{"formula": "ordered SrHf0.5Ti0.5O3", "sg": "No. 123", "case": "+1% uniaxial strain along [100], other dimensions held", "xc": "r²SCAN", "mean distance to the nearest neighbour [Å]": 2.151, "shortest distance from O to its first shell of neighbours [Å]": 1.960, "longest distance from O to its first shell of neighbours [Å]": 2.062}
{"formula": "ordered W0.75Mo0.25Ge0.25Si1.75", "sg": "No. 25", "case": "+0.75% shear strain between [001] and [010]", "xc": "r²SCAN+rVV10", "density of states within about 0.4 eV of the Fermi level [states/eV per atom]": 0.106}
{"formula": "Ga2NAs", "sg": "No. 115", "case": "+1.5% shear strain between [001] and [110]", "xc": "SCAN", "calculated band gap [eV]": 0.00}
{"formula": "WZrNa2Cl6", "sg": "No. 164", "xc": "r²SCAN", "remark": "doubtful: it includes the strain energy of another functional's geometry", "formation energy [eV/atom]": -1.33}
{"formula": "GaAl4PAs4", "sg": "R3m", "case": "-2% biaxial strain in the (0001) plane", "xc": "HSEsol", "calculated smallest direct gap [eV]": 2.210}
{"formula": "GaIn4ScN6", "sg": "No. 12", "xc": "MACE-MPA-0 (machine-learned potential)", "formation energy [eV/atom]": -0.12}
{"formula": "PtMg2", "sg": "No. 180", "xc": "PBEsol", "volume [Å³/atom]": 18.6}
{"formula": "Rh2O3(II)-type In2O3", "xc": "r²SCAN+D3(BJ)", "calculated band gap [eV]": 1.32, "observed": "In2O3 (Ia-3): band gap = 2.8 eV (indirect)"}
{"formula": "ordered Fe2Sb0.5P0.5", "sg": "No. 99", "case": "on the lattice of Fe4AsP", "xc": "PBE", "calculated band gap [eV]": 0.00}
{"formula": "AlBN2", "sg": "Pmc21", "xc": "LDA", "mean electronic relative permittivity": 4.788, "long-wavelength refractive index (mean over directions)": 2.188}
{"formula": "Pb2TiBiO6", "sg": "Fm-3m", "case": "at 4 GPa", "xc": "LAK", "volume [Å³/atom]": 14.1}
{"formula": "wurtzite ZnO", "sg": "No. 186", "xc": "BLYP", "volume [Å³/atom]": 12.8, "observed": "volume = 11.90 Å³/atom (298 K, diffraction)"}